First-principles data

| Formula | Space group | System | measured | Method | Remark | Result |
|---|---|---|---|---|---|---|
| tetragonal W4VN5 | I4/m | at 4.5 GPa | - | r2SCAN | doubtful | DOS within ~0.2 eV of EF 0.441 states/eV per atom; highest spin magnetic moment among all atomic sites 2.035 μ_B |
| monoclinic ordered Y3Sc0.5Ga0.5N4 | C2/m | - | - | PET-OMAD-S (machine-learned potential) | - | enthalpy of formation -1.63 eV/atom |
| Rb2Ni2Ge2O7 | P-31m | - | - | r2SCAN | - | net magnetization 0.00 Bohr magnetons per atom |
| wurtzite indium phosphide | - | - | InP (P63mc): band gap 1.42 eV (nanostructure, 300 K, photoluminescence) | PW91 | - | theoretical minimum direct band gap 0.509 eV |
| monoclinic Zr2V2WRe | C2/m | +3% shear strain between [010] and [100] | - | PBEsol | - | mean distance to the closest neighbouring atom 2.731 Å; d_min(V–first shell) 2.564 Å; d_max from V to its first coordination shell 2.635 Å |
| rhombohedral ordered Cd0.5Hg0.5S0.5Se0.5 | R3m | -3% biaxial strain in the (0001) plane | - | PET-MAD-S 1.6 (machine-learned potential) | without LO-TO splitting | highest phonon wavenumber at q = 0 (without LO–TO splitting) 267 cm-1 |
| rhombohedral ordered InTe0.5Se0.5 | R3m | - | - | r2SCAN+D3(BJ) | - | cell volume per atom 32.7 Å³ per atom |
| NbAg2 | P6422 | at 4.5 GPa | - | PBE | - | DOS within ~0.2 eV of EF 0.748 states/eV per atom |
| cerium tritelluride | - | 2D slab, +1% biaxial strain in its plane | - | r2SCAN+rVV10 | doubtful | DOS within ~0.2 eV of EF 0.453 states/eV per atom; near-EF spin polarization 55.90 % |
| zinc-blende ZnSe | F-43m | +2% uniaxial strain along [111], other dimensions held | unstrained ZnSe (F-43m): static permittivity 8.8 | PBEsol | doubtful | static relative permittivity 10.6 |
| trigonal Au2In6Pb | P-3m1 | - | - | SevenNet-0 (machine-learned potential) | - | GH 5.95 GPa; VRH Young's modulus 16.99 GPa; elastic stiffness coefficient c11 45.68 GPa; elastic stiffness coefficient c12 34.34 GPa; elastic stiffness coefficient c13 37.24 GPa; elastic stiffness coefficient c33 49.73 GPa |
| monoclinic Sr2CP2Cl2 | C2/m | -2% biaxial strain in the (001) plane | - | PET-OMat-S+D3(BJ) (machine-learned potential) | - | E_strained − E_unstrained 2.190 meV/atom; avg. in-plane stress (+ = tension) -0.679 GPa |
| trigonal PbCdSSe | P3m1 | - | - | PET-MAD-S 1.6 (machine-learned potential) | - | frequency of the lowest Γ-point optical mode (negative values denote imaginary frequencies) -30.60 cm-1 |
| TaNbN2 | Cm | - | - | PET-OMAD-S (machine-learned potential) | - | frequency of the lowest Γ-point optical mode (negative values denote imaginary frequencies) 143.2 cm-1 |
| tetragonal NaCuHfN2 | P-4m2 | - | - | LDA | - | electron effective mass m* 0.29 m_e |
| tetragonal CuSnO2 | P4mm | - | - | vdW-DF-cx | doubtful: it relaxed to a cell whose proportions differ from the given one's by over 8% | cell volume per atom 14.2 Å³ per atom |
| MoSTe | R3m | - | - | r2SCAN+D3(BJ) | - | cell volume per atom 21.1 Å³ per atom |
| tetragonal Eu2MnGa8 | P4/mmm | - | - | PBE+U | - | highest spin magnetic moment among all atomic sites 6.670 μ_B |
| rhombohedral MoAsF | R3m | +2.25% uniaxial strain along [1-100] | - | LDA | - | E_strained − E_unstrained 4.589 meV/atom; σ (uniaxial, tension positive) 4.216 GPa |
| tetragonal LiCu2 | I4/mmm | - | - | vdW-DF-C09 | - | theoretical band gap Eg 0.00 eV |
| monoclinic ScYGaN3 | C2/c | on the lattice of ScInGaN3 | - | optB88-vdW | - | theoretical minimum direct band gap 0.997 eV |
| triclinic RbNi2O3 | P-1 | - | - | PBE+U | - | cell volume per atom 16.7 Å³ per atom |
| BAlAsBi | P3m1 | - | - | PBEsol | doubtful: the cell is unstable against strain in DFT | elastic stiffness coefficient c11 147.3 GPa; elastic stiffness coefficient c12 62.05 GPa; elastic stiffness coefficient c13 34.31 GPa; elastic stiffness coefficient c33 122.0 GPa; elastic stiffness coefficient c44 -19.04 GPa |
| B1 magnesium selenide | - | +1.2% biaxial strain in the (111) plane | unstrained MgSe (zinc blende, F-43m): band gap 4.05 eV (300 K) | HSE06@PBE | - | theoretical band gap Eg 2.55 eV |